First-principles data

r2SCAN run on TaNb3PN3 (space group Cm) finished: lattice constant a = 11.07 Å, lattice constant b = 2.956 Å, lattice constant c = 6.148 Å, density = 9.131 g/cm³, mean distance to the nearest neighbour = 2.270 Å, β of the conventional cell = 105.7 °
r2SCAN run on V2NiSi (space group P4/mmm) finished: energy of formation = -0.5 eV per atom
BEEF-vdW run on Rh2PdZn3 (space group P4/mmm) finished: density of states within about 0.2 eV of the Fermi level = 0.435 states/eV per atom
SevenNet-l3i5 (machine-learned potential) run on ordered PbS0.5Se0.5 (space group I41/amd), at 2 GPa finished: lowest optical phonon at the zone centre (negative if imaginary) = 26.18 cm⁻¹
r2SCAN run on BaBSe3 (space group P1) finished: energy of formation = -1.1 eV per atom
DD-r²SCANH run on ordered ZnSe0.2S0.6Te0.2 (space group Cm) finished: calculated band gap = 2.6 eV
HSE06 run on Ta7Pt (space group I4/mmm), -1.5% uniaxial strain along [100], other dimensions held finished: density of states within about 0.2 eV of the Fermi level = 0.571 states/eV per atom, energy relative to the unstrained cell = 4.039 meV/atom, uniaxial stress, positive in tension = -5.113 GPa
PET-MAD-S 1.6 (machine-learned potential) run on SrAg2PbS4 (space group I-42m), +0.75% uniaxial strain along [100] finished: lowest optical phonon at the zone centre (negative if imaginary) = 52.67 cm⁻¹
EAM (force field) run on AgAu (space group Pmma) finished: highest zone-centre vibration of the computed cell = 173.7 cm⁻¹, energy of mixing from Au and Ag in the P63/mmc structure = 1.195 meV/atom
LDA run on Y2Zn (space group I4/mcm) (remark: doubtful: it includes the strain energy of another functional's geometry) finished: energy of formation = -0.1 eV per atom
N12 run on stannite Cu2HgSnS4, +2% uniaxial strain along [110] finished: lowest optical phonon at the zone centre (negative if imaginary) = 46.76 cm⁻¹
HSE06 run on antiperovskite Sr3SnO (space group Pm-3m), +1.6% uniaxial strain along [001] finished: volume = 28 Å³ per atom
rSCAN run on CaPtAl (space group P-62m) finished: volume = 20 Å³ per atom [experiment: CaPtAl (Pnma): volume = 19.82 Å³/atom (293 K, diffraction)]
r2SCAN run on LiScSTe (space group P3m1), on the lattice of LiLuSTe (remark: without LO-TO splitting) finished: top optical phonon = 352 cm⁻¹
r2SCAN run on FeCr2S4 (space group C2/m), -2.4% biaxial strain in the (001) plane finished: lattice constant a = 11.38 Å, lattice constant b = 3.091 Å, lattice constant c = 5.719 Å, density = 5.241 g/cm³, mean distance to the nearest neighbour = 2.223 Å, shortest distance from S to its first shell of neighbours = 2.211 Å [experiment: FeCr2S4 (C2/m): a = 12.84, b = 3.44, c = 5.94 Å (X-ray diffraction, on the paper's own axes); unstrained FeCr2S4 (zolenskyite, C2/m): density = 4.09 g/cm³]
SevenNet-0 (machine-learned potential) run on ordered Zn1.5Cd0.5OSe (space group C2) finished: bulk modulus = 72 GPa
vdW-DF-C09 run on Y4Au3Li (space group P4/mmm) finished: volume = 22 Å³ per atom
PBEsol run on KLiCdTe2 (space group P3m1) finished: energy of formation = -0.8 eV per atom
revTPSS run on CaLaPdZn (space group F-43m) finished: volume = 23 Å³ per atom
HSE06 run on ordered In0.4Ga0.6N (space group I-4m2) finished: calculated band gap = 1.6 eV [experiment: In0.4Ga0.6N (alloy, P63mc): band gap = 2.05 eV (film, optical transmission)]
LDA run on double perovskite MgLa2GeO6, +3% uniaxial strain along [11-20] (remark: doubtful) finished: volume = 12 Å³ per atom
LDA run on Nb4RuAlC2 (space group P-6m2) finished: volume = 14 Å³ per atom
HSE06 run on SrAg2SeTe (space group P3m1) finished: volume = 27 Å³ per atom
r2SCAN run on NaLaRuH6 (space group F-43m), +2.25% shear strain between [001] and [110] finished: mean distance to the nearest neighbour = 1.895 Å, shortest distance from Na to its first shell of neighbours = 2.554 Å, longest distance from Na to its first shell of neighbours = 2.610 Å
PBEsol run on Ge2BiSbSe5 (space group Cm) finished: energy of formation = -0.2 eV per atom
LDA run on NiAs-type AlAs, +2.4% biaxial strain in the (0001) plane, other dimensions held finished: calculated band gap = 0.0 eV [experiment: unstrained AlAs (F-43m): band gap = 2.16 eV (298 K)]
PBEsol run on rhombohedral Sb (space group R-3m) finished: volume = 30 Å³ per atom [experiment: volume = 29.99 Å³/atom (78 K, diffraction)]
HSE06 run on GaBAl4N6 (space group Cm) finished: calculated band gap = 4.3 eV
PET-MAD-S 1.6 (machine-learned potential) run on MgTiF6 (space group Fm-3m) finished: bulk modulus = 81 GPa
PBEsol run on ordered In0.5Ga0.5P0.25As0.75 (space group R3m) (remark: without LO-TO splitting) finished: top optical phonon = 318 cm⁻¹
mBEEF run on Mg3ZnO4 (space group P3m1), -0.75% biaxial strain in the (0001) plane finished: calculated band gap = 2.9 eV
LDA run on WHf3S8 (space group P-6m2) finished: density of states within about 0.4 eV of the Fermi level = 0.247 states/eV per atom